Formula & Space group & System & lab value & Functional & V/N [Å3/atom] \\
\hline
Ce3Co11B4 & P6/mmm & - & volume 12.15 Å³/atom (diffraction) & DFT-PBE & 12 \\
rock-salt cesium fluoride & - & - & volume 27.11 Å³/atom (diffraction) & r²SCAN+rVV10 & 26 \\
Y5Mo2O12 & C2/m & - & volume 13.10 Å³/atom (diffraction) & r²SCAN+U & 13 \\
LiBS2O8 & C2 & - & - & DFT (r2SCAN) & 12 \\
Ca3SbBO3 & P63/mmc & - & - & DFT (r2SCAN) & 18 \\
ScFe6Co6 & C2/m & - & - & DFT (r2SCAN) & 12 \\
BaLaCuGaO5 & Cc & - & - & DFT (r2SCAN) & 14 \\
RbLiBeF4 & I-4 & - & - & DFT (r2SCAN) & 14 \\
tavorite vanadium fluorophosphate & - & - & - & r²SCAN+U & 12 \\
NiMnAc2O6 & I4/m & - & - & r²SCAN+U & 12 \\
K3BiO4 & P2/c & - & K3BiO4 (P-1): volume 18.71 Å³/atom (diffraction) & DFT-PBE & 18 \\
NbO & Pm-3m & - & volume 12.44 Å³/atom (diffraction) & DFT (r2SCAN) & 12 \\
LaSiI & P-3m1 & - & - & r²SCAN+rVV10 & 30 \\
HoCoGa5 & P4/mmm & - & - & DFT-PBE & 17 \\
MoBi2 & I4/mcm & - & - & DFT (r2SCAN) & 24 \\
W2Fe3Co & P63/mmc & - & - & DFT-PBEsol & 12 \\
BaPtCl6 (barium hexachloroplatinate) & F-43m & - & - & DFT (r2SCAN) & 28 \\
MgFeGaS4 & I-4 & - & - & DFT (r2SCAN) & 22 \\
Cu5O8 & I-4m2 & - & - & DFT (r2SCAN) & 10 \\
Lu3B2C3 & Cmcm & - & - & DFT (r2SCAN) & 13 \\
SrSi6ON8 & Imm2 & - & - & DFT (r2SCAN) & 12 \\
Cs2AsF5 & I4mm & - & - & PBE0 & 24 \\
NaAgTe & Pnma & - & - & DFT (r2SCAN) & 25 \\
Sm4Mg13Ni4Cd3 & Amm2 & no spin & - & DFT (r2SCAN) & 21 \\
Fe2OBr4 & P1 & - & - & DFT-PBE & 42 \\
LiCrAs & P4/nmm & - & - & DFT-PBE & 15 \\
Sr2InSbO6 & P21/c & - & - & DFT-PBE & 14 \\
full-Heusler ScPt2Sn & - & - & volume 17.28 Å³/atom (diffraction) & DFT-PBE & 18 \\
RbFeO(SO4) & Pca21 & - & - & DFT (r2SCAN) & 17 \\
TiMoCrB6 & R3m & spin polarisation off & - & DFT (r2SCAN) & 8 \\
BaFe3O6 & C2/m & - & - & DFT (r2SCAN) & 14 \\
CaMgZrO4 & Pmc21 & - & - & DFT (r2SCAN) & 12 \\